GGA-PBEsol gives rocksaline MgWN2 (+2% biaxial strain in the (0001) plane) a mean atomic volume of 10.0 A^3/atom. SevenNet-l3i5 (machine-learned potential) gives WCo4Al3 (I4/mmm) an elastic stiffness coefficient c44 of 90.27 GPa, a Hill-averaged Poisson ratio of 0.413, a longitudinal wave speed c_L in a polycrystal of 5.482 km s⁻¹, an isotropic aggregate V_S of 2.112 km s⁻¹ and a Debye temperature from elastic constants of 307.6 K. rVV10 predicts that CH4N2O (P2_12_12) (at 1 GPa) has a largest O–ligand distance in the first coordination shell of 1.271 Å and a dilatation ΔV/V of -7.454 %. PET-OMAD-S (machine-learned potential) gives Hf3TaAl2C2 (P-3m1) (P-3m1 order with 0% unlike pairs) a mean atomic volume of 15.7 A^3/atom. SevenNet-0 (machine-learned potential) gives VMnAl2 (P4/mmm) (-1.5% biaxial strain in the (001) plane) a mean atomic volume of 13.8 A^3/atom. HSE predicts that ZnFe2O4 (Imma) has a theoretical density of 5.398 g cm⁻³, an average nearest-neighbor distance ⟨d_NN⟩ of 1.933 Å, an a of 5.939 Å, a unit-cell edge length b of 5.917 Å, a cell length c of 8.441 Å and an average Zn-site bond length (6 nearest neighbors) of 2.095 Å. In the lab, ZnFe2O4 (spinel, Fd-3m) shows a density of 5.33 g/cm³ (specific gravity). r²SCAN+D3(BJ) predicts that C8H6Se2 (P21/c) (at 3 GPa) (remark: without LO-TO splitting) has a maximum zone-center phonon frequency (no LO-TO splitting) of 3266 cm-1. GGA-PBEsol gives MgHg2STe2 (Cm) (remark: without LO-TO splitting) a maximum zone-center phonon frequency (no LO-TO splitting) of 338 cm-1. r²SCAN predicts that NbTiCo10 (R-3) (remark: doubtful) has a calculated bandgap of 0.00 eV. r²SCAN+D3(BJ) predicts that C6H2Ga2Cl2O4 (P-1) (+1.6% uniaxial strain along [100]) has a calculated bandgap of 1.35 eV. LDA gives C3H3BrN2O3 (P2_1/m) (-0.5% biaxial strain in the (001) plane) (remark: doubtful) a hole effective mass (harmonic mean over directions) of 2.865 m₀. HSE predicts that MgMnRhPt (F-43m) has a net magnetization of 1.21 μ_B/atom. N12 predicts that ordered GaSb0.25As0.75 (Cm) (-1.5% uniaxial strain along [001]) has a mean atomic volume of 23.8 A^3/atom. r²SCAN predicts that Fe3Co4 (I4/mmm) has an electronic density of states near the Fermi level (within about 0.2 eV) of 0.361 states/eV per atom, a spin polarisation near the Fermi level of -28.51 % and a highest spin magnetic moment among all atomic sites of 2.958 μB. GGA-PBEsol gives Mg3VO4 (Cmmm) an electron effective mass m* of 0.36 m₀. MVS gives K2TiBr4I2 (C2/m) (at 6 GPa) an optical absorption threshold at 10 per micron of 1.600 eV, a power reflection coefficient at 589 nm of 24.52 %, an index of refraction n for 589 nm light of 2.322, an Im(ñ) at 589 nm of 1.127, an index of refraction n for 193 nm light of 1.826 and an Im(ñ) at 193 nm of 0.538. HSE12s predicts that Ir3Si2 (P-3m1) (+2% biaxial strain in the (0001) plane) has an electronic density of states near the Fermi level (within about 0.2 eV) of 0.172 states/eV per atom. GW (G0W0@r²SCAN) gives NaInSnTe4 (I-4) a calculated bandgap of 2.38 eV. r²SCAN+SOC gives HfCrRuAl (F-43m) a highest spin magnetic moment among all atomic sites of 3.231 μB and a largest absolute orbital contribution to an atom's magnetic moment of 0.034 μB. HSE predicts that AuSn4InSb4 (P2) has a calculated bandgap of 0.00 eV. SevenNet-0 (machine-learned potential) gives D019 MoCo3 (-1% uniaxial strain along [1-100]) a mean atomic volume of 11.5 A^3/atom. Experiment gives unstrained MoCo3 (P63/mmc) a volume of 11.69 Å³/atom (diffraction). HSE06+D3(BJ) predicts that C18H12CuS12 (P-1) has a mean atomic volume of 12.2 A^3/atom. When it is measured, the volume is 12.90 Å³/atom (293 K, diffraction). LDA predicts that Ag12Al5Sn (P-62m) (remark: doubtful: it includes the strain energy of another functional's geometry) has an E_f of -0.08 eV atom⁻¹. MACE-MPA-0 (machine-learned potential) gives ScCdGa (P-6m2) a lowest optical phonon frequency at Γ (imaginary shown as negative) of 54.82 cm-1.